Simulation summary

## barium strontium calcium selenide Ba<sub>2</sub>SrCaSe<sub>4</sub> (P2/m)
PBEsol results
static dielectric constant ε<sub>0</sub>: 13.2

## magnesium cadmium zinc sulfide MgCdZn<sub>2</sub>S<sub>4</sub> (Amm2)
PBEsol results
static dielectric constant ε<sub>0</sub>: 8.6

## Ba3La2Y2O9 (R3)
r2SCAN results
static dielectric constant ε<sub>0</sub>: 24.7

## LiBa2AgBr6 (R3)
r2SCAN results
static dielectric constant ε<sub>0</sub>: 9.2

## Zn3CdO2S2 (C2), +2% biaxial strain in the (001) plane
r2SCAN results
static dielectric constant ε<sub>0</sub>: 10.4

## K<sub>3</sub>H<sub>2</sub>Cl (P-3m1)
PBEsol results
static dielectric constant ε<sub>0</sub>: 7.0

## sodium beryllium phosphide NaBeP (P-6m2)
PBEsol results
static dielectric constant ε<sub>0</sub>: 11.2

## cesium potassium sodium carbide CsKNa<sub>2</sub>C<sub>4</sub> (Pmm2)
r2SCAN results
static dielectric constant ε<sub>0</sub>: 8.1

## gallium aluminum tungsten oxide GaAlWO<sub>6</sub> (P-31c)
PBEsol results
static dielectric constant ε<sub>0</sub>: 31.3

## Ag<sub>2</sub>MgSiSSe<sub>3</sub> (Cm)
PBEsol results
remark: doubtful
static dielectric constant ε<sub>0</sub>: 9.7

## LiNbO3-type SnZnO<sub>3</sub> (R3c), +1% biaxial strain in the (11-20) plane
PBEsol results
remark: doubtful
static dielectric constant ε<sub>0</sub>: 17.2

## beryllium zinc selenide BeZn<sub>3</sub>Se<sub>4</sub> (P-4m2)
PBEsol results
static dielectric constant ε<sub>0</sub>: 9.7

## barium strontium calcium oxide BaSr<sub>3</sub>CaO<sub>5</sub> (Cm)
PBEsol results
static dielectric constant ε<sub>0</sub>: 29.0

## calcium hafnium sulfide Ca<sub>6</sub>HfS<sub>8</sub> (Fm-3m)
r2SCAN results
static dielectric constant ε<sub>0</sub>: 11.2

## lanthanum telluride LaTe<sub>2</sub> (C2/m), -0.75% uniaxial strain along [100]
PBEsol results
remark: doubtful
static dielectric constant ε<sub>0</sub>: 27.4

## yttrium indium oxide YInO<sub>3</sub> (Pnma)
r²SCAN+D3(BJ)-ATM results
static dielectric constant ε<sub>0</sub>: 35.9
observed: YInO3 (P63cm): static permittivity 10 (295 K, impedance spectroscopy)